Calculated properties

| Compound | Symmetry | System | Functional | Calculated lowest direct band-gap energy E_dir [eV] | experiment |
|---|---|---|---|---|---|
| rhombohedral LaAlO3 | R-3c | - | r2SCAN+D4 | 4.445 | band gap 5.6 eV (perovskite) |
| chalcopyrite MgSiN2 | - | (110) facet, 9.8 Å thin film | HSE06@PBE | 4.047 | MgSiN2 (Pna21): smallest direct gap 6.35 eV (film, optical transmittance) |